At the DFT (PBEsol) level, a (101) slab of Ge1 Sb1 Zr1 (space group P4/nmm) (slab thickness = 10.4 Å) shows a mean NN distance of 2.785 Å, a vertical distance between the film's topmost and bottommost nuclei of 9.297 Å and a shortest interatomic contact of 2.602 Å.

According to SevenNet-l3i5 (machine-learned potential), SiGeO4 (space group C2221) has a mean atomic volume of 15.4 A^3/atom.

According to DFT (PBE), a (100) slab of Ag1 Ca1 (space group Cmcm) (slab thickness = 8.2 Å) has a mean NN distance of 2.985 Å, a vertical distance between the film's topmost and bottommost nuclei of 5.932 Å and a shortest interatomic contact of 2.846 Å.

According to DFT (PBEsol), a (100) slab of C1 Ge2 Si1 (space group Pmn2_1) (slab thickness = 7.7 Å) has a mean NN distance of 2.064 Å, a vertical distance between the film's topmost and bottommost nuclei of 7.875 Å and a shortest interatomic contact of 1.804 Å.

According to DFT (PBE), Hf1 O6 Ru1 Sr2 (space group C2/m) has a cell length a of 9.871 Å, a unit-cell parameter b of 5.700 Å and a lattice parameter c of 5.740 Å.

According to rev-vdW-DF2, a sheet of r-BN (space group R3m) (2 layers) (remark: doubtful) has a VBM depth below vacuum of 5.90 eV.

According to rev-vdW-DF2, a neutral missing carbon atom in B1 NbC (32-atom simulation cell) has a D(E) averaged from about 0.4 eV below to about 0.4 eV above EF of 0.381 states/eV per atom.

At the WC level, a (010) slab of Ag1 Co1 Sn2 (space group Pmn2_1) (slab thickness = 6.9 Å) shows a D(E) averaged from about 0.2 eV below to about 0.2 eV above EF of 0.902 states/eV per atom.

According to Stillinger-Weber (force field), a neutral lattice vacancy (site 2 of 3) in open-framework Si (Si24) (36-atom supercell, referenced to the pure elements) has an energy of formation of 4.01 eV.

According to r2SCAN meta-GGA, a (111) slab of L12 LaPd3 (space group Pm-3m) (slab thickness = 7.2 Å) has a work function Φ of 3.56 eV.

According to DFT (PBE), O2 Te1 (space group P4_32_12) has a cell length a of 4.976 Å and a lattice parameter c of 7.628 Å. When it is measured, a = 4.81, c = 7.613 Å (paratellurite, tetragonal).

According to DFT (PBE), a neutral missing silicon atom (site 2 of 2) in ordered Hf0.5Zr0.5SiO4 (space group I-4m2) (36-atom simulation cell) has a net spin magnetisation per cell of 4 μ_B.

At the DFT (PBE) level, the (11-20) surface of SnGe5 (space group P3m1) (6.3 Å film, hydrogen-capped) shows a VBM depth below vacuum of 4.67 eV.

According to TPSS, the (010) surface of Ba3Cd2Sb4 (space group C2/m) (9.9 Å film) has a calculated band gap Eg of 0.00 eV.

According to r2SCAN meta-GGA, a (100) slab of ordered Sn0.25Si0.75 (space group P2/m) (H-terminated 5.7 Å slab) has an electron affinity (EA) of 3.49 eV.

At the PBE0@PBE level, a (100) slab of ordered Cd0.8Hg0.2Te (space group I-4) (slab thickness = 15.4 Å) shows a calculated Eg^dir of 2.100 eV. In experiments on bulk Cd0.8Hg0.2Te (alloy, F-43m), the band gap is 1.05 eV (300 K, optical transmission).

According to DFT (PBE), a (110) slab of thortveitite-type Y2Si2O7 (slab thickness = 10.8 Å) has a surface energy σ of 0.91 J/m^2.

At the DFT (PBEsol) level, a boron atom occupying a carbon lattice site (next to 4 Mo and 2 W) in ordered W0.5Mo0.5C (space group Pmm2) (6.25% B doping) shows a D(E) averaged from about 0.4 eV below to about 0.4 eV above EF of 0.241 states/eV per atom.

According to DFT (PBEsol), ordered ZnS0.5Se0.5 (space group P3m1) has a mean atomic volume of 20.8 A^3/atom.

According to DFT (PBE), a (111) slab of L12 Ag3In (slab thickness = 7.3 Å) has a mean NN distance of 2.975 Å, a vertical distance between the film's topmost and bottommost nuclei of 5.254 Å and a shortest interatomic contact of 2.963 Å.

According to DFT (PBEsol), a neutral missing tin atom (site 1 of 2) in Ge6 Si1 Sn5 (space group P31m) (36-atom simulation cell) has a calculated HOMO-LUMO energy gap ΔEHL of 0.000 eV.

According to r2SCAN meta-GGA, a gallium atom occupying a germanium lattice site (site 2 of 2) in Bi1 Ge2 Sb3 Te8 (space group P1) (1 of 4 replaced) (remark: doubtful: it includes the strain energy of another functional's geometry) has an energy of substitution of -0.58 eV.

At the vdW-DF-cx level, a (001) slab of MoSi2-type Au2Al (slab thickness = 4.4 Å) shows a work function Φ of 4.27 eV.

According to GLLB-SC, ordered Mg0.5Cd0.5S (space group R3m) has a calculated band gap Eg of 3.58 eV.

At the DFT (PBE) level, a (110) slab of As2 Nb1 (space group C2/m) (slab thickness = 9.3 Å) shows a work function Φ of 4.86 eV.

At the SevenNet-l3i5 (machine-learned potential) level, substitutional copper in fcc Ni (1 of 27 replaced) shows an energy of substitution of 0.07 eV.

According to SevenNet-l3i5+D3(BJ) (machine-learned potential), the (11-20) surface of hexagonal-diamond Ge (space group P63/mmc) (12.0 Å film, hydrogen-capped) has a surface energy referenced to the bulk and molecular H2 of 0.593 J/m^2.

At the PET-OMat-S+D3(BJ) (machine-learned potential) level, As3 K5 Sr2 (space group I4/mmm) shows a shear modulus (VRH average) of 11.79 GPa, an E_Hill of 29.47 GPa, an elastic constant C11 of 35.25 GPa, an elastic constant C12 of 15.68 GPa, an elastic constant C13 of 11.03 GPa and an elastic constant C33 of 31.38 GPa.

At the DFT (PBEsol) level, a (11-20) slab of Ga1 In1 O4 Zn1 (space group R3m) (slab thickness = 6.6 Å) shows an electron affinity (EA) of 4.79 eV.

At the DFT (PBEsol) level, a (100) slab of B1 Co1 (space group Pnma) (slab thickness = 7.6 Å) shows a work function Φ of 4.44 eV.

According to DFT-LDA, a slab model of the (110) surface of Si2 W1 (thickness ≈ 9 Å) has a work function Φ of 5.02 eV.

At the DFT (PBEsol) level, Al2 Nb1 Ru4 Ti1 (space group R-3m) shows a D(E) averaged from about 0.2 eV below to about 0.2 eV above EF of 0.551 states/eV per atom.